Computed values

YIn2GaO6 (R3) was studied in r2SCANh, where its calculated E_g equals 3.4 eV. Within PBE+U, Rb2Gd2Ti3O10 (I4/mmm) is found to have a net spin moment of 0.8 μ_B/atom. Within DFT-PBE, Nb2V2GaC3 (P6_3/mmc) is found to have a largest on-site spin moment of 0.000 μB. Within PBE+U, Sr4ZrCr3O12 (Cmmm) is found to have a volume of 12 Å^3/atom. NaWO2 (R-3m) was studied in DFT-PBE, where its calculated E_g equals 0.0 eV. Ga5NSb4 (I-4) was studied in PET-MAD-S 1.6 (machine-learned potential) (remark: without LO-TO splitting), where its highest-frequency Γ mode without LO–TO splitting equals 486 cm-1. lanthanum scandium oxide (LaScO3) (P3m1) (external pressure of 3 GPa) was studied in DFT-HSE06, where its calculated E_g equals 5.1 eV. In the lab, LaScO3 (Pnma) at ambient pressure shows a band gap of 6.0 eV (onset of optical conductivity). tungsten(IV) sulfide (WS2) (P6_3/mmc) (-1.5% strain applied along the [1-100] axis) was studied in PBE+D3(BJ), where its hole effective mass (harmonic mean over directions) equals 0.655 m_0, its total energy per atom referenced to zero strain equals 3.083 meV/atom and its uniaxial tensile stress (negative in compression) equals -3.741 GPa. In the lab, WS2 (single layer, P63/mmc) shows a hole mass of 0.4 m_e (monolayer, film, 110 K, ARPES). Al2AsSb (R3m) was studied in DFT-PBE (remark: without LO-TO splitting), where its highest-frequency Γ mode without LO–TO splitting equals 346 cm-1. Within PW91, YCd2 (P6/mmm) ((11-20) in-plane biaxial strain of +1.5%) is found to have a density of states within about 0.2 eV of the Fermi energy of 0.752 states/eV per atom and a ⟨v_F⟩ of 5.118 10⁵ m/s. Within DFT-r2SCAN, HfWCSi (R3m) (-1.6% biaxial strain in the (0001) plane) is found to have an a-axis lattice constant of 3.192 Å, a lattice parameter c of 19.10 Å, a density of 11.89 g/cc, a mean nearest-neighbour (NN) spacing of 2.281 Å, a d_min(W–first shell) of 2.145 Å and a largest W–ligand distance in the first coordination shell of 2.145 Å. Within BLYP, Zr2HfO6 (I4/mmm) (external pressure of 6 GPa) is found to have a volume of 11 Å^3/atom. Within DFT-PBEsol, NiFe2 (Fm-3m) is found to have a formation energy from the elements of 0.6 eV per atom. Within TPSS, CaZn3O4 (I-42m) is found to have a formation energy from the elements of -1.8 eV per atom. Cs2RbNiF6 (C2/m) was studied in PBE+U, where its net spin moment equals 0.3 μ_B/atom. β-tridymite silicon(IV) oxide (P6_3/mmc) was studied in HSE06@PBE, where its calculated lowest direct band-gap energy E_dir equals 7.169 eV. In experiments on SiO2 (P42/mnm), the optical gap is 8.75 eV (single crystal, 290 K, optical absorption threshold). rutile-type cobaltous fluoride ((001) in-plane biaxial strain of -1.5%) was studied in DFT-PBE, where its calculated lowest direct band-gap energy E_dir equals 0.569 eV. platinum digermanide (PtGe2) (Pnnm) was studied in DFT (LDA), where its density of states within about 0.2 eV of the Fermi energy equals 0.374 states/eV per atom. Within DFT-PBE, HfZr3O8 (Cmmm) is found to have a density of 6.168 g/cc and a mean nearest-neighbour (NN) spacing of 2.109 Å. GeSi3 (P-4m2) ((100) in-plane biaxial strain of +1%) was studied in DFT-PBE, where its total energy per atom referenced to zero strain equals 2.445 meV/atom and its direction-averaged in-plane stress σ_ip (positive for tension) equals 1.833 GPa. Ge5Sn (R32) was studied in DFT-PBE, where its density of states within about 0.2 eV of the Fermi energy equals 0.500 states/eV per atom. Within DFT (LDA), copper dibromide (CuBr2) (C2/m) ((001) in-plane biaxial strain of +0.8%) is found to have a density of states within about 0.2 eV of the Fermi energy of 0.679 states/eV per atom and a ⟨v_F⟩ of 3.448 10⁵ m/s. Na2TaNbO6 (P4/mmm) ((001) in-plane biaxial strain of -3%) was studied in DFT-PBE, where its volume equals 12 Å^3/atom. HfW3Mo2N6 (C2/m) (-3.6% (001) biaxial strain, out-of-plane dimension fixed) was studied in SevenNet-0 (machine-learned potential), where its total energy per atom referenced to zero strain equals 83.91 meV/atom and its direction-averaged in-plane stress σ_ip (positive for tension) equals -39.20 GPa. Al2B3N3P2 (Cm) was studied in PET-OMat-S (machine-learned potential), where its lowest q = 0 optical phonon frequency ν_opt (minus sign if imaginary) equals -138.2 cm-1. Within DFT-PBE, MnCo3 (R-3m) (-1.5% (0001) biaxial strain, out-of-plane dimension fixed) is found to have a density of states within about 0.2 eV of the Fermi energy of 1.161 states/eV per atom, a ⟨v_F⟩ of 2.831 10⁵ m/s, a spin polarisation in the vicinity of the Fermi level of -39.35 % and a largest on-site spin moment of 2.630 μB. Experiment gives unstrained Co0.75Mn0.25 (alloy, Fm-3m) an ordered moment of 0.6 μB (for Co, average moment). Within DFT-PBEsol, Li2H6SeSO10 (P1) (remark: without LO-TO splitting) is found to have a highest-frequency Γ mode without LO–TO splitting of 3473 cm-1. BST 50/50 (BaSrTi2O6) (Amm2) was studied in DFT-PBEsol, where its a-axis lattice constant equals 7.856 Å, its cell parameter along the b axis equals 5.594 Å, its lattice parameter c equals 5.606 Å, its density equals 5.617 g/cc, its mean nearest-neighbour (NN) spacing equals 2.067 Å and its d_min(O–first shell) equals 1.885 Å. Within DFT-PBE, TaSTe (F-43m) is found to have a volume of 25 Å^3/atom. Within PBE+D3(BJ), gold dioxide (AuO2) (Cmcm) (uniaxial ε_[100] = +1.6%, ε_⊥ = 0) is found to have a mean nearest-neighbour (NN) spacing of 1.994 Å, a d_min(O–first shell) of 1.993 Å and a largest O–ligand distance in the first coordination shell of 1.996 Å. AgAu2 (Immm) (-1.5% biaxial strain in the (001) plane) was studied in TPSS, where its density of states within about 0.2 eV of the Fermi energy equals 0.262 states/eV per atom and its ⟨v_F⟩ equals 12.29 10⁵ m/s. Within PW91, Ga5P3As2 (R3m) is found to have a hole effective mass (harmonic mean over directions) of 0.138 m_0.